Calculated properties

We ran DFT-LDA on neutral interstitial Cu in Ge$_3$Si$_7$ (Cm, No. 8) (30-atom cell, Si-rich) and found that its energy of formation is 1.34 eV.
We ran PET-OMat-S (machine-learned potential) on a neutral As vacancy (site 1 of 5) in Ga4Al2As5Sb (P3m1) (36-atom cell, from the pure elements) and found that its energy of formation is 2.97 eV.
When RhNi$_2$Al$_3$(0 0 1) surface (C2/m, No. 12) (18.7 Å film) is calculated with DFT (PBEsol), the surface formation energy is 1.75 J/m^2.
We ran PET-OMat-S+D3(BJ) (machine-learned potential) on a neutral Zn vacancy defect (site 6 of 7) in ZnS (Cm, No. 8) (42-atom cell, Zn-rich) and found that its energy of formation is 3.83 eV.
When YCuAs$_2$ (P4/nmm, No. 129) is calculated with DFT-LDA, the theoretical energy gap is 0.00 eV.
When Zr2TiGeO8 (Pmmm) is calculated with DFT (PBE), the highest Γ-point phonon frequency of the simulation cell is 773.1 cm-1.
When vacancy-ordered double perovskite Cs2PbCl6 (Fm-3m) is calculated with DFT (PBE), the theoretical energy gap is 1.41 eV.
When InGaPAs (Pmn2$_1$, No. 31) is calculated with DFT (PBEsol), the average volume per atom is 23.9 Å3/atom.
We ran DFT (PBEsol) on Lu2Zn17 (R-3m) and found that its ΔH$_f$ is -0.21 eV per atom.
When Sn$_2$GeSTe$_2$(11-20) surface (P3m1, No. 156) (4.2 Å film) is calculated with DFT (PBEsol), the ionization energy is 4.80 eV.
We ran DFT (PBEsol) on HfScGaAl (Imma) and found that its density of states within about 0.4 eV of the Fermi energy is 0.799 states/eV per atom.
We ran DFT (PBE) on CuPt-ordered InGaAs$_2$(11-20) surface (R3m, No. 160) (8.3 Å film) and found that its ionization energy is 4.92 eV.
We ran DFT (PBE) on a neutral Co vacancy defect in B2 CoAl (32-atom cell, Al-rich) (remark: doubtful: it includes the strain energy of another functional's geometry) and found that its energy of formation is 0.08 eV.
We ran HSE06 hybrid DFT on C substituting for N (next to 3 Si) in Hf$_3$Si$_3$N$_8$ (R3, No. 146) (6.25% C) (remark: doubtful) and found that its theoretical largest spacing between adjacent energy levels near the Fermi level is 2.347 eV.
We ran HSE06@PBE on MgSn$_2$Br$_6$(10-10) surface (P-31m, No. 162) (18.2 Å film) and found that its ionization energy is 6.19 eV.
When Mn$_3$ZnF$_8$ (P2/m, No. 10) is calculated with DFT (PBE), the ΔH$_f$ is -2.28 eV per atom.
We ran r2SCAN meta-GGA on anatase HfO$_2$ and found that its lattice parameter a is 3.979 Å, its c-axis length is 10.47 Å, its crystal density is 8.431 g/cm^3, its mean nearest-neighbour (NN) spacing is 2.051 Å and its smallest interatomic separation is 2.051 Å. In the lab, HfO2 (phase not stated) shows a density of 10.2 g/cm³.
When TiPdGe (P-62m, No. 189) is calculated with DFT (PBEsol), the lattice parameter a is 6.558 Å, the c-axis length is 3.685 Å, the crystal density is 8.237 g/cm^3, the mean nearest-neighbour (NN) spacing is 2.550 Å and the smallest interatomic separation is 2.467 Å. When TiPdGe (P-62m) is measured, a = 6.603, c = 3.7 Å (X-ray diffraction).
We ran MACE-MPA-0 (machine-learned potential) on LuGaO3 (C2/m) and found that its lowest ω$_{opt}$(Γ) (< 0 if imaginary) is 49.29 cm-1.
When the (110) surface of Heusler TiRu2Al (Fm-3m) (4.3 Å film) is calculated with DFT (PBEsol), the density of states within about 0.2 eV of the Fermi energy is 1.126 states/eV per atom.
When the (11-20) surface of InAlAsBi (R3m) (20.1 Å film) is calculated with RPBE, the CBM depth below vacuum is 3.98 eV.
When a neutral Se-on-Au antisite in SrAu2Se4 (I41/a) (28-atom cell) is calculated with PBE0 (remark: doubtful), the M$_{tot}$ per cell is 0.500 μ_B and the largest atomic spin magnetic moment is 0.155 μ_B.
We ran DFT (PBEsol) on a (111) thin film of Mo (about 13 Å thick, with Nb for the outermost Mo) and found that its E$_{vac}$ − E$_F$ is 3.08 eV.
We ran DFT (PBE) on Heusler TiCo2Mn (Fm-3m) and found that its lattice parameter a is 5.849 Å, its crystal density is 7.325 g/cm^3, its mean nearest-neighbour (NN) spacing is 2.533 Å and its smallest interatomic separation is 2.533 Å.
When Bi substituting for Mg (next to 2 P and 2 Se) in Mg$_4$P$_2$Se (P4/mmm, No. 123) (1 in 16) is calculated with DFT (PBEsol) (remark: doubtful: it includes the strain energy of another functional's geometry), the energy of substitution is 0.74 eV.
We ran WC on Na$_6$AuCuO$_4$ (Cmmm, No. 65) (remark: doubtful: it includes the strain energy of another functional's geometry) and found that its ΔH$_f$ is -1.14 eV per atom.
When an isolated sheet of CuGaBr$_4$ (P2/m, No. 10) (1 layer) is calculated with r2SCAN meta-GGA, the ionization energy is 5.26 eV.
We ran SevenNet-0 (machine-learned potential) on S substituting for Se in WVSe2Te2 (P-6m2) (1 in 8) (remark: doubtful: it includes the strain energy of another functional's geometry) and found that its energy of substitution is -0.29 eV.
We ran PBE+D3(BJ) on body-centered tetragonal In and found that its theoretical energy gap is 0.00 eV. Experimentally, In (I4/mmm) has a band gap of 0 eV (a metal, no gap).
We ran DFT (PBEsol) on TiSi(0 1 0) surface (Cmmm, No. 65) (8.3 Å film) and found that its density of states within about 0.2 eV of the Fermi energy is 0.850 states/eV per atom.
When the (311) surface of cubic SrF2 (Fm-3m) (8.8 Å film) is calculated with HSE06@PBE, the CBM depth below vacuum is 1.26 eV.
When the (110) surface of Fe2CoNi (P4/mmm) (8.1 Å film) is calculated with BLYP, the E$_{vac}$ − E$_F$ is 4.20 eV.